## AlB2P2As in P3m1
DFT (PBE) results
length of lattice vector a: 3.487 Å
unit-cell parameter c: 8.769 Å
density: 3.336 g/cc
mean nearest-neighbor separation: 2.082 Å

## TiMoGeSi3 in C2, (001) biaxial strain, ε = -2.25%
RPBE results
mean atomic volume: 14.2 A^3/atom

## TiVO4 in C2/c
revPBE results
remark: doubtful: it includes the strain energy of another functional's geometry
total-energy difference E − E(ordered Pmn21): 2.869 meV/atom

## Ag2AuSn in P3m1, (0001) biaxial strain, ε = +1%
DFT (LDA) results
avg. Fermi velocity vF: 10.59 10⁵ m/s

## TeSnO4 in Cmmm
DFT (PBEsol) results
remark: without LO-TO splitting
top zone-centre optical mode: 651 cm⁻¹

## CdCoO3 in Pm-3m
PW91 results
remark: doubtful: it includes the strain energy of another functional's geometry
relative energy E_rel (reference: P4/mmm structure): 9.09 meV/atom

## Ti4MoN5 in C2/m, -3% biaxial (001) strain at constant perpendicular cell length
DFT (LDA) results
density of states within about 0.2 eV of the Fermi energy: 0.355 states/eV per atom

## Ca2TiPtO6 in C2/m, (010) biaxial strain, ε = +0.5%
MACE-MPA-0+D3(BJ) (machine-learned potential) results
mean atomic volume: 11.4 A^3/atom

## Al3AsSb2 in Imm2
RPBE results
calculated band gap: 1.14 eV

## Co2Ag in I4/mmm, (001) biaxial strain, ε = -3.6%
DFT (PBEsol) results
total magnetic moment per atom: 1.04 μB/atom

## InGaO3 in R-3
PBE+D3(BJ) results
softest optical mode frequency at q = 0 (negative if unstable): 129.0 cm⁻¹

## InAl2Sb3 in P3m1
DFT (PBEsol) results
hole effective mass (harmonic mean over directions): 0.142 m₀

## cubic niobium(III) nitride
DFT (r2SCAN) results
remark: doubtful: it includes the strain energy of another functional's geometry
relative energy E_rel (reference: P63/mmc structure): 203.2 meV/atom

## ordered Cd0.75Zn0.25S0.5Se0.5 in Pm, (001) biaxial strain, ε = +2.4%
Stillinger-Weber (force field) results
elastic strain energy: 11.49 meV/atom
mean biaxial stress (tension positive): 3.009 GPa

## ordered K0.5Rb0.5AlGeO4 in P3
DFT (PBEsol) results
calculated band gap: 3.67 eV

## SnSSe in P63mc
optB88-vdW results
density of states within about 0.2 eV of the Fermi energy: 0.432 states/eV per atom

## molybdenum diarsenide in C2/m
DFT (PBEsol) results
mean atomic volume: 16.6 A^3/atom
experimental value: MoAs2 (C2): volume = 16.77 Å³/atom (diffraction)

## InAl3P2As2 in Pmm2, +3% biaxial strain in the (010) plane, other dimensions held
GW (G0W0@PBE) results
calculated Eg (direct): 1.900 eV

## ScLuAl2O6 in I-42m
DFT (PBE) results
hole effective mass (harmonic mean over directions): 1.157 m₀

## copper(I) gallium oxide in P-6m2
DFT (r2SCAN) results
calculated band gap: 0.00 eV
experimental value: CuGaO2 (Pna21): band gap = 1.47 eV (powder, diffuse reflectance absorption edge)

## TiGeSi in Fdd2, at 1.5 GPa
CHGNet 0.3.0 (machine-learned potential) results
mean atomic volume: 15.0 A^3/atom

## ordered W0.75Mo0.25S2 in Pm
PBE+D3(BJ) results
average nearest-neighbor distance at the 3-coordinate S site: 2.433 Å

## tantalum monophosphide in P-6m2, pressure: 2.5 GPa
DFT (LDA) results
density of states within about 0.2 eV of the Fermi energy: 0.145 states/eV per atom

## willemite-II trisilicon tetranitride, +3% biaxial (001) strain at constant perpendicular cell length
GFN1-xTB (tight binding) results
elastic strain energy: 26.57 meV/atom
mean biaxial stress (tension positive): 12.83 GPa

## BiNbSe2Te2 in P-6m2
LAK results
density of states within about 0.2 eV of the Fermi energy: 0.646 states/eV per atom

## Mo3ReS5Se3 in Cm, (100) biaxial strain, ε = +2.4%
PBE+D3(BJ) results
mean atomic volume: 18.7 A^3/atom

## In5GaP3As3 in Cm
PET-MAD-S 1.6 (machine-learned potential) results
E_f: -0.38 eV atom⁻¹

## ordered Hf0.5Zr0.5NI, atomically thin sheet
PBE0@PBE results
remark: doubtful
ionization energy: 5.80 eV

## Mn2FeCo in P4/mmm, under uniaxial strain of +2% in the [001] direction
LDA (VWN) results
D(EF): 1.089 states/eV per atom
avg. Fermi velocity vF: 2.200 10⁵ m/s
near-EF spin polarization: 72.17 %
maximum spin magnetic moment on a single atom: 2.108 μB

## GeSSe, sheet
PET-OMAD-S (machine-learned potential) results
E_f: -0.22 eV atom⁻¹

## silver hydrogen difluoride in R-3m, in the NaHF2 lattice
DFT (PBEsol) results
softest optical mode frequency at q = 0 (negative if unstable): 126.8 cm⁻¹

## ordered In0.25Ga0.5Al0.25P in Amm2
HSE06@PBE results
calculated band gap: 1.88 eV